According to DD-RSH-CAM, post-perovskite MgGeO3 has a computed direct band gap of 6.504 eV. Experimentally, MgGeO3 (Pbca) has an optical gap of 5.68 eV (polycrystal, 295 K, diffuse reflectance).
According to r2SCAN0, rhombohedral ordered Hg0.5Zn0.5Se [R3m, rhombohedral] has a computed direct band gap of 1.462 eV.